Calculated properties

Crystal & Space group & System & Method & Remark & Result & measured \\
\hline
CuCd2InS4 & I-42m & - & hybrid DFT (HSE06) & - & minimum optical phonon frequency ω_min at the Γ point (imaginary modes negative) 63.60 cm^-1 & - \\
Al2B2P3As & P3m1 & under +4.5% shear between [0001] and [11-20] & DFT-LDA & - & average DOS within approximately ±0.2 eV of the Fermi level 0.078 states/eV per atom; E_strained − E_unstrained 4.347 meV atom⁻¹; shearing stress (τ) 1.931 GPa & - \\
TaMoCN & Imm2 & - & DFT (r2SCAN) & - & average DOS within approximately ±0.2 eV of the Fermi level 0.047 states/eV per atom & - \\
HfZrSn2S8 & Cm & - & r2SCAN+D3(BJ) & - & hole eff. mass (directional harmonic avg.) 0.935 m_e; maximum zone-centre phonon frequency ω_max of the modelled cell 359.4 cm^-1; excess enthalpy over a mechanical mixture of P3m1 ZrSnS4 and P3m1 HfSnS4 0.153 meV atom⁻¹ & - \\
PdCuSn4 & P4/mmm & - & hybrid DFT (HSE06) & - & average DOS within approximately ±0.4 eV of the Fermi level 0.342 states/eV per atom; maximum zone-centre phonon frequency ω_max of the modelled cell 158.4 cm^-1 & - \\
CrB-type NbB & Cmcm & +1.6% (001) biaxial strain & hybrid DFT (HSE06) & - & mean atomic volume 11.5 A^3/atom & unstrained NbB (Cmcm): volume 11.39 Å³/atom (diffraction) \\
YGeTe3 & P-31m & - & rVV10+SOC & doubtful: the gap is so narrow that the bands may be inverted & m_e* 0.37 m_e & - \\
K3P & P63/mmc & - & DFT (PBEsol) & without LO-TO splitting & highest phonon wavenumber at q = 0 (without LO–TO splitting) 171 cm^-1 & - \\
Ru2Rh & I4/mmm & - & DFT (PBEsol) & - & ρλ perpendicular to the c-axis 4.045 10⁻¹⁶ Ω m²; product of resistivity and electron mean free path along the c direction 6.886 10⁻¹⁶ Ω m² & - \\
Li2MgSiSe4 & I-4 & - & DFT (PBEsol) & without LO-TO splitting & highest phonon wavenumber at q = 0 (without LO–TO splitting) 411 cm^-1 & - \\
NaBO2 & Cmc21 & uniaxially strained by +1.5% along [010] & DFT-LDA & doubtful: it relaxed to a cell whose proportions differ from the given one's by over 8% & E_strained − E_unstrained 0.569 meV atom⁻¹; stress along the uniaxial loading direction (positive for tension) 1.126 GPa & - \\
TiCu5 & Cmmm & - & BEEF-vdW & - & mean atomic volume 13.1 A^3/atom & - \\
Pt2Au & P-3m1 & - & MS0 & - & average DOS within approximately ±0.2 eV of the Fermi level 1.095 states/eV per atom; average v_F 4.482 10⁵ m/s & - \\
CaIr2Al3 & P4/mmm & - & DFT (r2SCAN) & - & minimum optical phonon frequency ω_min at the Γ point (imaginary modes negative) 79.68 cm^-1 & - \\
stannite Cu2HgSnSe4 & - & uniaxially strained by +1% along [110] & HISS & - & calculated minimum vertical band gap 0.785 eV; E_strained − E_unstrained 0.614 meV atom⁻¹; stress along the uniaxial loading direction (positive for tension) 0.769 GPa & unstrained Cu2HgSnSe4 (stannite, I-42m): band gap 0.17 eV (300 K, direct) \\
PtS & P42/mmc & +2.25% shear strain between [001] and [100] & DFT (PBEsol) & - & E_strained − E_unstrained 0.810 meV atom⁻¹; shearing stress (τ) 0.632 GPa & - \\
Sc2GaN3 & I4/mmm & +1% (001) biaxial strain & DFT (PBEsol) & - & minimum optical phonon frequency ω_min at the Γ point (imaginary modes negative) -63.98 cm^-1 & - \\
VRu2Zn & P4/mmm & external pressure of 16 GPa & DFT (r2SCAN) & - & average DOS within approximately ±0.2 eV of the Fermi level 0.590 states/eV per atom; average v_F 3.928 10⁵ m/s & - \\
10H-SiC & P3m1 & -1% uniaxial strain along [0001] & DFT-LDA & - & mean atomic volume 10.1 A^3/atom & unstrained SiC (P3m1): volume 10.34 Å³/atom (diffraction) \\
InAuCu2Sn8 & I4/mmm & - & DFT (PBEsol) & - & formation energy per atom 0.00 eV atom⁻¹ & - \\
ordered Ga0.75Al0.25P0.5As0.5 & Cm & - & DFT (r2SCAN) & - & mean atomic volume 21.5 A^3/atom & - \\
NaBiTi2O6 & Pmm2 & - & SevenNet-l3i5 (machine-learned potential) & - & mean atomic volume 13.3 A^3/atom & - \\
Lu3ScS3O4 & Amm2 & - & N12-SX & - & calculated minimum vertical band gap 2.923 eV & - \\
YInBr6 & C2 & - & DFT-LDA & - & mean atomic volume 30.5 A^3/atom & - \\